Calculated properties

crystal & symmetry & system & method & result & experiment \\
\hline
MgAs2 & P41212 & - & HSE06 hybrid DFT & calculated least direct gap 1.87 eV & - \\
mitrofanovite Pt3Te4 & R-3m & - & Eliashberg theory (on r²SCAN's linear response, with PBEsol's spin-orbit correction) & Sommerfeld coefficient γ in r2SCAN, with any correction for spin-orbit coupling 7.08 mJ/(mol K²); superconducting temperature by anisotropic Eliashberg theory in r2SCAN, with any correction for spin-orbit coupling 0.0 K; electron-phonon coupling λ 0.31; superconducting temperature by isotropic Eliashberg theory 0.0 K; product of λ and the phonons' mean square energy in r2SCAN, with any correction for spin-orbit coupling 51 meV²; logarithmic mean energy of the phonons that couple in r2SCAN, with any correction for spin-orbit coupling 10.0 meV & - \\
SrCdInSbO6 & R3 & - & HSE06 hybrid DFT & calculated least direct gap 3.29 eV; density 6.45 g/cm³ & - \\
Cd1 Hg2 Mg1 Te4 & I-42m & - & r²SCAN+rVV10 & volume 34 Å³/atom & - \\
Ba4 Bi2 Cd2 O12 & Pm & - & r²SCAN+rVV10 & density 7.23 g/cm³; energy above competing phases 76 meV/atom; cohesive energy 4.44 eV/atom & - \\
Hf1 Mg1 Os4 Sc4 & P4/m & - & DFT (PBEsol) & formation energy -0.4 eV/atom & - \\
Gd2Y2O4TeF2 & P21/c & - & HSE06 hybrid DFT & calculated band gap 2.0 eV & - \\
Al1 N5 P2 Zn1 & Cm & temperature: 300, grain: 20 & r2SCAN meta-GGA & lattice thermal conductivity in its best direction at 300 K by the Boltzmann equation in r2SCAN 62.87 W/(m K); mean lattice thermal conductivity with one isotope of each element at 300 K by the Boltzmann equation in r2SCAN 46.09 W/(m K); share of the heat-carrying phonons' scattering that is by four-phonon collisions at 300 K by the Boltzmann equation in r2SCAN 3.1 %; free path beyond which half of the heat is carried at 300 K by the Boltzmann equation in r2SCAN 185.0 nm; lattice thermal conductivity along a at 300 K by the Boltzmann equation in r2SCAN 34.60 W/(m K); lattice thermal conductivity along b at 300 K by the Boltzmann equation in r2SCAN 62.87 W/(m K) & - \\
TaOBr3 & P42/mnm & - & r2SCAN meta-GGA & net magnetic moment 0.0 μB/atom & - \\
Ca2 O4 Pb1 & P-62m & (10-10) surface plane & r2SCAN meta-GGA & surface energy 0.8 J/m2 & - \\
B2 O5 Si1 & P2_12_12_1 & - & harmonic phonons in HSE06 (as a correction to r²SCAN's) & lowest optical phonon at Γ (negative if imaginary) by HSE06 69 cm⁻¹; highest phonon at Γ without the LO shift by HSE06 1442 cm⁻¹; lowest phonon among the waves that double the cell (negative if imaginary) by HSE06 45 cm⁻¹; most imaginary phonon (negative, or 0 if there is none) by HSE06 0 cm⁻¹; highest phonon by HSE06 1443 cm⁻¹; mean phonon frequency by HSE06 672 cm⁻¹ & - \\
B3 Cs1 Se5 & P2_12_12_1 & - & r²SCAN+rVV10 & net magnetic moment 0.0 μB/atom & - \\
CsCl-type TbAl & - & - & r2SCAN meta-GGA & formation energy -0.5 eV/atom & - \\
K1 N6 Zr5 & P-3m1 & - & r2SCAN meta-GGA & phonon-limited resistivity at 300 K along the best direction 45.55 μΩ cm; ratio of the highest to the lowest resistivity by direction 77.16; phonon-limited resistivity at 77 K by Ziman's formula in r2SCAN 7.49 μΩ cm; rise of the phonon-limited resistivity with temperature at 300 K in r2SCAN 0.411 % per K; Drude lifetime of the electrons at 300 K in r2SCAN 3.8 fs; plasma energy in r2SCAN 4.35 eV & - \\
PtS & P6222 & - & HSE06 hybrid DFT & calculated band gap 0.5 eV & PtS (P42/mmc): optical gap = 1.4 eV (at an unstated temperature, by diffuse reflectance) \\
Se7 Zn6 & C2/c & - & HSE06 hybrid DFT & calculated band gap 2.2 eV & - \\